Computed values

[r2SCAN meta-GGA] SnPbSi2Ge4 (space group I-4), -1% biaxial strain in the (001) plane: energy relative to the unstrained cell = 1.909 meV/atom, mean in-plane stress, positive in tension = -1.143 GPa
[GGA-PBEsol] rhombohedral Ti2TaNbCo8 (space group R3m), +4.5% uniaxial strain along [11-20], other dimensions held: calculated band gap = 0.00 eV
[r²SCAN+D3(BJ)] trigonal SnGeSi2O8 (space group P3), at 2 GPa (remark: doubtful): hole mass (harmonic mean over directions) = 2.364 m_e
[PET-OMAD-S+D3(BJ) (machine-learned potential)] AlCl3 (space group C2/m): volume = 21.1 Å³/atom; vs measured: volume = 22.09 Å³/atom (diffraction)